CIPS (CuInP$_2$S$_6$) (Cc), (010) surface by DFT-r2SCAN (remark: perhaps lowered by a distortion) -> specific surface energy 0.32 J m⁻²
Bi4O7 (P-1), neutral O vacancy by DFT-r2SCAN -> change in net magnetic moment per vacancy 0.00 μB
Co2ZnGe (Fm-3m) by DFT-r2SCAN -> net spin moment 0.00 μB per atom
Al2 Ca4 O11 Si2 (C2) by the Bethe-Salpeter equation (on r2SCAN's bands) -> S$_1$ exciton binding energy (BSE) 0.686 eV, energy of the first bright exciton relative to the lowest singlet exciton 0.000 meV, E(first non-dark singlet) − E(S$_1$) 0.000 meV, total oscillator strength of the lowest bright exciton 0.20 per nm³, first bright exciton's oscillator strength in its most strongly absorbed polarisation 0.6 per nm³
O5 V2 (Cmcm) by r2SCAN+U -> V/N 14.8 Å³/atom [measured: O5 V2 (Pmmn): volume = 12.65 Å³/atom (diffraction)]
Fe1 Pd1 Sb6 (C2/m), (010) surface, no spin by DFT-r2SCAN -> work function Φ 4.54 eV
Ag1 Al3 Y2 (R-3m) by DFT-r2SCAN -> V/N 20.3 Å³/atom
P4 S13 V2 (P-1) by r2SCAN+rVV10 -> net spin moment 0.00 μB per atom
As4 Cd2 Si1 Sn1 (I-4) by r2SCAN+rVV10 -> r2SCAN full-QHA average linear CTE at 300 K 5.4 ×10⁻⁶ K⁻¹, absolute ratio of negative- to positive-Grüneisen mode contributions to thermal expansion at 300 K, calculated with r²SCAN 24 %, minimum eigenvalue of the thermal expansion tensor at T = 300 K calculated with r2SCAN 1.8 ×10⁻⁶ K⁻¹, maximum coefficient of linear thermal expansion in any direction at 300 K (r2SCAN) 6.9 ×10⁻⁶ K⁻¹
Bi2 In4 Se9 (P2$_1$/m) by HSE06+D3 -> V/N 25.7 Å³/atom
O3 U1 (Pm-3m), element: O by r2SCAN+U -> formation energy of a surface O vacancy 2.15 eV
Al2 In1 P3 (Cc) by G0W0@r2SCAN -> calculated G₀W₀ quasiparticle band gap 2.58 eV
Ag1 O6 Ta1 W1 (R3) by DFT-HSE06 -> calculated band-gap energy 3.17 eV
Cu7 Mn1 O28 Sr16 (P1) by r2SCAN+U -> V/N 13.9 Å³/atom
In1 Pd1 Tb1 (P-62m), (11-21) surface by the study of adsorption in HSE06 (starting from r2SCAN's structures) (remark: on one of two sides that nearly tie) -> hybrid-DFT (HSE06) adsorption energy for *H -0.60 eV, hybrid-DFT (HSE06) adsorption energy for *S -2.429 eV, ΔΔE_ads(H − S) from HSE06 hybrid DFT 1.83 eV
N4 Sc4 Zr1 (R-3m), (10-17) surface by DFT-r2SCAN -> specific surface energy 1.54 J m⁻²